Formula; Symmetry; Functional; Mean atomic volume [Å3/atom]; expt.
MgTcCl6; C2/m, #12; r2SCAN+rVV10; 23.2; -
Ba5(PO4)3Br; P6_3/m, #176; DFT (r2SCAN); 17.1; volume 16.92 Å³/atom (293 K, diffraction)
SrAg2Au4; I4/mmm, #139; DFT (r2SCAN); 20.3; -
RbRhF5; Imma, #74; DFT (r2SCAN); 17.2; -